| Crystal | Symmetry | Case | experimental value | Functional | Remark | Result |
|---|---|---|---|---|---|---|
| TiN | - | +1.2% biaxial strain parallel to (001) | - | GFN1-xTB (tight binding) | - | strain-induced change in total energy 3.734 meV atom⁻¹; mean in-plane stress σ∥ (positive = tensile) 4.299 GPa |
| alpha-PtO2 | P-3m1 | - | - | PBE0@PBE | - | calculated minimum direct energy gap 4.150 eV |
| B2 MgAg | - | at 8 gigapascals | MgAg (Pm-3m) at ambient pressure: volume = 18.00 Å³/atom (diffraction) | MACE-MPA-0 (machine-learned potential) | - | volume 17 Å³ per atom |
| BAlAsSb | P3m1 | - | - | PBE+D4 | - | lowest zone-center optical phonon frequency (negative if imaginary) 69.47 cm-1 |
| cubic CoV₂ | No. 225 | - | - | optB88-vdW | - | lowest zone-center optical phonon frequency (negative if imaginary) 216.5 cm-1 |
| 2H-AgCoO2 | P63/mmc | +1.5% biaxial strain in the (0001) plane | - | r2SCAN | without LO-TO splitting | highest Γ-point phonon frequency 671 cm-1 |
| trigonal Ga₃As₂Sb | No. 156 | - | - | PBEsol | without LO-TO splitting | highest Γ-point phonon frequency 256 cm-1 |
| L10 NiZn | No. 123 | -2.4% biaxial strain parallel to (001) | - | PET-OMAD-S (machine-learned potential) | - | strain-induced change in total energy 5.749 meV atom⁻¹; mean in-plane stress σ∥ (positive = tensile) -3.251 GPa |
| B2 AuCd | - | - | - | PBE+D3(BJ) | without LO-TO splitting | highest Γ-point phonon frequency 127 cm-1 |
| orthorhombic ErCr₂Ga₃ | No. 63 | - | - | PBE | - | formation enthalpy -0.1 eV atom⁻¹ |
| InSbSe3 | - | sheet | - | HSE06 | - | calculated band gap Eg 1.2 eV |
| LaCuOSe | P4/nmm | +1% biaxial strain in the (110) plane | unstrained LaCuOSe (P4/nmm): volume = 18.19 Å³/atom (diffraction) | PBE | - | volume 19 Å³ per atom |